Calculations on Cu3O5Sr2 (Cmmm, no. 65) with r2SCAN meta-GGA yield a lattice constant a of 3.907 Å, a lattice constant b of 19.37 Å and a lattice constant c of 3.474 Å. Experiment gives Cu3O5Sr2 (Cmmm) a = 3.929 Å (290 K, powder X-ray diffraction, on the paper's own axes).
Calculations on Ta2MoSi2C5 (P3m1) with r2SCAN meta-GGA yield a lattice constant a of 3.214 Å and a lattice constant c of 13.80 Å.
Calculations on Au4In3Pd2 (C2/c, no. 15) with r2SCAN meta-GGA yield a lattice constant a of 12.83 Å, a lattice constant b of 9.779 Å, a lattice constant c of 5.266 Å, a density of 13.60 g/cm³, a mean distance to the nearest neighbour of 2.786 Å and a β of the conventional cell of 96.33 °.
Calculations on Hf4PSi (P4/mcc, no. 124) with r2SCAN meta-GGA yield a lattice constant a of 6.443 Å, a lattice constant c of 5.222 Å, a density of 11.84 g/cm³, a mean distance to the nearest neighbour of 2.695 Å and a shortest distance between two atoms of 2.611 Å.